wadsleyite (dimagnesium silicate), Mo_Mg (site 2 of 3), 1 of 16 replaced by DD-r2SCANH (remark: doubtful: differences from other cells or methods may come from unequal k-meshes, smearings or other settings) -> largest local spin magnetic moment μ_spin 1.284 μB
CoLaSrH6 (space group F-43m, cubic), (110) face, 10.3 Å thick by hybrid DFT (HSE06) -> largest local spin magnetic moment μ_spin 1.442 μB
CrCeS3 (space group Pnma, orthorhombic), (010) face, 5.6 Å thick by DFT-PBEsol -> largest local spin magnetic moment μ_spin 2.795 μB, N(E) within ~0.2 eV of E_F 1.408 states/eV per atom, spin polarization P close to the Fermi level 90.36 %
CuSrNaF6 (space group P312, trigonal) by r2SCAN+D4 -> largest local spin magnetic moment μ_spin 1.243 μB
FeMgLiO3 (space group C2, monoclinic) by r2SCAN-L -> largest local spin magnetic moment μ_spin 3.877 μB
NiMgO2 (space group P-6m2, hexagonal) by DFT (r2SCAN) -> largest local spin magnetic moment μ_spin 1.635 μB
palmierite-type Nb2Ba3O8, Se_Nb, 1 of 4 replaced by SCAN+rVV10 -> largest local spin magnetic moment μ_spin 0.214 μB
CoCdO2 (space group P4/mmm, tetragonal) by HSE12s -> largest local spin magnetic moment μ_spin 2.795 μB
scheelite-type BaWO4 (space group I41/a), Ag substituting for W, 1 in 8 by TASK (remark: doubtful: the run may have ended in a false, metastable or unconverged electronic or spin state) -> largest local spin magnetic moment μ_spin 0.565 μB
VMgN2 (space group R-3m, rhombohedral), (10-10) face, 6.7 Å thick by r2SCAN+D3(BJ)-ATM -> largest local spin magnetic moment μ_spin 1.256 μB
Na2UO3 (space group C2/m) by DFT (r2SCAN) -> largest local spin magnetic moment μ_spin 1.646 μB
NaFeGe2O6 (space group C2/c), (001) surface, 10.5 Å film by r2SCAN+rVV10 (remark: not the ground state) -> largest local spin magnetic moment μ_spin 3.978 μB
GaEr (space group Cmcm, orthorhombic), (100) face, 4.3 Å thick by DFT-PBEsol -> largest local spin magnetic moment μ_spin 2.389 μB
KIrF6 (space group R-3m), (11-20) surface, 7.6 Å film by r2SCAN+rVV10 -> largest local spin magnetic moment μ_spin 1.053 μB
lanthanum iron oxide (space group R-3c, rhombohedral), (11-20) face, 8.2 Å thick by hybrid DFT (HSE06) -> largest local spin magnetic moment μ_spin 3.943 μB
orthorhombic beryllium silicon nitride (space group Pna21, orthorhombic), W_Si, 1 of 16 replaced by DFT-PBEsol (remark: doubtful: two programs disagree under PBEsol) -> largest local spin magnetic moment μ_spin 0.826 μB
ScY3O6 (space group R-3, rhombohedral), Mo_Y, 1 of 12 replaced by DFT-PBEsol (remark: doubtful: two programs disagree under PBEsol) -> largest local spin magnetic moment μ_spin 1.823 μB
PdMg15C8 (space group F-43m, cubic) by hybrid DFT (HSE06) (remark: doubtful: the k-mesh, or the interpolation on it, may be too coarse) -> largest local spin magnetic moment μ_spin 0.432 μB
Pd6Pt6S23Cl (space group Cm, monoclinic) by mBEEF -> largest local spin magnetic moment μ_spin 0.200 μB
EuFe4Sb12 (space group Im-3) by DFT-PBEsol (remark: not the ground state) -> largest local spin magnetic moment μ_spin 6.762 μB
V3CaO8 (space group C2/m, monoclinic) by LDA+U -> largest local spin magnetic moment μ_spin 0.940 μB
CrSbSe (space group P213) by MGGAC -> largest local spin magnetic moment μ_spin 3.228 μB
MnHfAs2O8 (space group I-4m2) by LDA+U (remark: not the ground state) -> largest local spin magnetic moment μ_spin 4.638 μB
rhombohedral bismuth iron oxide by rev-vdW-DF2 -> largest local spin magnetic moment μ_spin 3.618 μB [measured: ordered moment = 4.11 μB (rhombohedrally distorted perovskite, single crystal, for Fe)]
H6Cu3ZnO6Cl2 (space group P-3m1, trigonal) by vdW-DF2 -> largest local spin magnetic moment μ_spin 0.623 μB
MoLa2O6 (space group P21/c, monoclinic), Mo_La (q = 0), 36-atom supercell by DFT-PBEsol (remark: doubtful: two programs disagree under PBEsol) -> largest local spin magnetic moment μ_spin 1.301 μB
ilmenite nickel titanium trioxide, Pd_Ni, 1 of 8 replaced by M08-HX (remark: not the ground state) -> largest local spin magnetic moment μ_spin 1.781 μB
ordered Mg0.5Cd0.5Se0.625Te0.375 (space group Pm, monoclinic), In_Mg (site 2 of 4), 1 of 8 replaced by TASK -> largest local spin magnetic moment μ_spin 0.307 μB
FeCuI4 (space group C2, monoclinic) by r2SCAN+rVV10 -> largest local spin magnetic moment μ_spin 3.715 μB
CuAgCo (space group C2/m, monoclinic) by hybrid DFT (HSE06) (remark: doubtful: the cells may be in different spin or electronic states, so their differences needn't come from the stated change) -> largest local spin magnetic moment μ_spin 2.143 μB
Mn2AgAsTe4 (space group I-42m, tetragonal) by DFT-PBEsol (remark: not the ground state) -> largest local spin magnetic moment μ_spin 3.988 μB
RuTlTeO6 (space group P312), (11-20) surface, 10.5 Å film by DFT (r2SCAN) -> largest local spin magnetic moment μ_spin 0.575 μB